DFT results

compound  space group  system  observed  method  remark  result
MgMn₂P₂O₈F₂  #2  neutral manganese vacancy (V_Mn) (site 1 of 2), 30-atom cell  -  hybrid DFT (HSE06)  -  theoretical widest gap near the Fermi level 1.821 eV; theoretical gap between filled and empty levels 1.821 eV; net spin moment of the cell 3 μB; largest spin moment on one atom 2.763 μB
MnC4N6  P42/mnm  B substituting for C, 12.5% B  -  HSEsol  not the ground state; doubtful: the cell isn't fully relaxed  theoretical widest gap near the Fermi level 3.192 eV; theoretical gap between filled and empty levels 3.192 eV; net spin moment of the cell 9 μB; largest spin moment on one atom 4.370 μB
MgZn₅S₅Se  #8  neutral sulfur interstitial (Sᵢ), 36-atom cell  -  DD-r2SCANH  -  theoretical widest gap near the Fermi level 3.033 eV; theoretical gap between filled and empty levels 3.033 eV
Zr₂TiGeO₈  #35  neutral germanium-on-zirconium antisite defect (Ge_Zr) (site 1 of 2), 24-atom cell  -  DD-RSH-CAM  -  theoretical widest gap near the Fermi level 4.838 eV; theoretical gap between filled and empty levels 4.838 eV
wolframite-type indium orthovanadate  #13  niobium incorporated on the vanadium sublattice (Nb_V), 1 in 4  -  GW (G0W0@HSE06)  -  theoretical widest gap near the Fermi level 3.618 eV; theoretical gap between filled and empty levels 3.618 eV
tetragonal zirconium(IV) oxide  -  -  band gap = 5.8 eV (tetragonal)  hybrid DFT (HSE06)  -  theoretical widest gap near the Fermi level 5.726 eV; theoretical gap between filled and empty levels 5.726 eV
In8TeS2Se5  P3m1  Cl substituting for S (site 1 of 2), 1 in 6  -  HSE06+D3(BJ)  -  theoretical widest gap near the Fermi level 0.542 eV; theoretical gap between filled and empty levels 0.000 eV
Cd₂HgZn₃Se₆  #8  sulfur incorporated on the selenium sublattice (S_Se) (next to 1 Cd, 2 Hg and 1 Zn), 1 in 18  -  DFT (r2SCAN)  -  theoretical widest gap near the Fermi level 1.008 eV; theoretical gap between filled and empty levels 1.008 eV
CuAlSnSe₄  #74  -  CuAlSnSe4 (tetragonal): band gap = 1.9 eV  hybrid DFT (HSE06)  -  theoretical widest gap near the Fermi level 0.805 eV; theoretical gap between filled and empty levels 0.805 eV
CaGaAlS₄  #15  cobalt incorporated on the gallium sublattice (Co_Ga), 1 in 6  -  SCAN0  doubtful: the step to a band edge, which was taken from another method's bands, may not hold here  theoretical widest gap near the Fermi level 2.319 eV
In₇GaP₅As₃  #156  -  -  DFT (r2SCAN)  -  theoretical widest gap near the Fermi level 0.509 eV; theoretical gap between filled and empty levels 0.509 eV
Al3B2P3As2  R3m  neutral Al vacancy (next to 4 P), 70-atom cell  -  TASK  doubtful: the moment doesn't fit the electron count, so bands are partly filled on this k-mesh  theoretical widest gap near the Fermi level 1.011 eV; theoretical gap between filled and empty levels 0.000 eV
SrAl2As2  R-3m  In substituting for Al, 1 in 14  -  PBEsol0  -  theoretical widest gap near the Fermi level 1.182 eV; theoretical gap between filled and empty levels 1.182 eV
KFeFCl₂  #123  sulfur incorporated on the fluorine sublattice (S_F), 1 in 6  -  PBE0  doubtful  theoretical widest gap near the Fermi level 2.493 eV
Al7P2As5  Imm2  Sb substituting for As (site 3 of 3), 1 in 10  -  CAM-B3LYP  -  theoretical widest gap near the Fermi level 4.580 eV; theoretical gap between filled and empty levels 4.580 eV
Pb₃S₂Se  #15  iodine incorporated on the selenium sublattice (I_Se), 1 in 6  -  DFT-PBEsol  -  theoretical widest gap near the Fermi level 0.264 eV; theoretical gap between filled and empty levels 0.000 eV
half-Heusler TaCoSn  F-43m  Hf substituting for Ta, 1 in 8  -  hybrid DFT (HSE06)  -  theoretical widest gap near the Fermi level 1.144 eV; theoretical gap between filled and empty levels 0.000 eV
Sr₂SnO₄ (distrontium stannate)  #138  vanadium incorporated on the tin sublattice, 1 in 4  undoped Sr2SnO4 (Cmce): optical gap = 4.6 eV (roughly, at an unstated temperature, by optical absorption)  hybrid DFT (HSE06)  doubtful  theoretical widest gap near the Fermi level 3.059 eV
alpha-La₂W₂O₉  -  potassium incorporated on the tungsten sublattice (K_W) (5-fold site), 1 in 4  -  hybrid DFT (HSE06)  doubtful  theoretical widest gap near the Fermi level 2.180 eV
Ba₂ScAsO₆  #225  -  -  hybrid DFT (HSE06)  -  theoretical widest gap near the Fermi level 4.782 eV; theoretical gap between filled and empty levels 4.782 eV
delafossite copper aluminum dioxide  #166  -  -  DFT (LDA)  -  theoretical widest gap near the Fermi level 1.970 eV; theoretical gap between filled and empty levels 1.970 eV
ilmenite CdSnO3  R-3  -  band gap = 3.07 eV (ilmenite)  DSH  -  theoretical widest gap near the Fermi level 3.504 eV; theoretical gap between filled and empty levels 3.504 eV
MgCd₃Se₂Te₂  #38  chlorine incorporated on the selenium sublattice (Cl_Se), 1 in 8  -  hybrid DFT (HSE06)  -  theoretical widest gap near the Fermi level 1.534 eV; theoretical gap between filled and empty levels 0.000 eV
Cs₂NaMnH₆  #164  -  -  DFT-PBEsol  -  theoretical widest gap near the Fermi level 0.889 eV; theoretical gap between filled and empty levels 0.050 eV
chalcopyrite copper thiogallate  -  calcium incorporated on the copper sublattice (Ca_Cu), 1 in 10  undoped CuGaS2 (chalcopyrite, I-42d): band gap = 2.4 eV (direct)  DFT-PBEsol  -  theoretical widest gap near the Fermi level 0.712 eV; theoretical gap between filled and empty levels 0.000 eV
AgCuAl2Te4  I-42m  -  -  hybrid DFT (HSE06)  -  theoretical widest gap near the Fermi level 1.450 eV; theoretical gap between filled and empty levels 1.450 eV
GeSiO4  Cmmm  Br substituting for O (next to 1 Ge and 2 Si), 1 in 16  -  B1WC  doubtful: a hybrid seldom loses a moment, so this one has probably kept a false state from its start  theoretical widest gap near the Fermi level 2.533 eV; theoretical gap between filled and empty levels 0.000 eV; net spin moment of the cell 0.000 μB; largest spin moment on one atom 0.000 μB
Ca₂Mn₂O₂SSe  #1  -  -  hybrid DFT (HSE06)  -  theoretical widest gap near the Fermi level 3.321 eV; theoretical gap between filled and empty levels 3.321 eV; largest spin moment on one atom 4.108 μB
Cs₄AuBr₃  #65  -  -  DD-RSH-CAM  -  theoretical widest gap near the Fermi level 5.109 eV; theoretical gap between filled and empty levels 5.109 eV
In₃Ga₃Al₂P₈  #6  silicon incorporated on the gallium sublattice (Si_Ga) (site 1 of 3), 1 in 6  -  hybrid DFT (HSE06)  -  theoretical widest gap near the Fermi level 1.283 eV; theoretical gap between filled and empty levels 0.000 eV
SnSi5C6  C222  P substituting for C (next to 4 Si), 1 in 12  -  DFT-PBEsol  -  theoretical widest gap near the Fermi level 0.804 eV; theoretical gap between filled and empty levels 0.000 eV
GeS2O8  C2/m  Cl substituting for O (site 3 of 3), 1 in 24  -  HSE06+D3(BJ)  -  theoretical widest gap near the Fermi level 2.244 eV; theoretical gap between filled and empty levels 1.787 eV; net spin moment of the cell 1 μB; largest spin moment on one atom 0.266 μB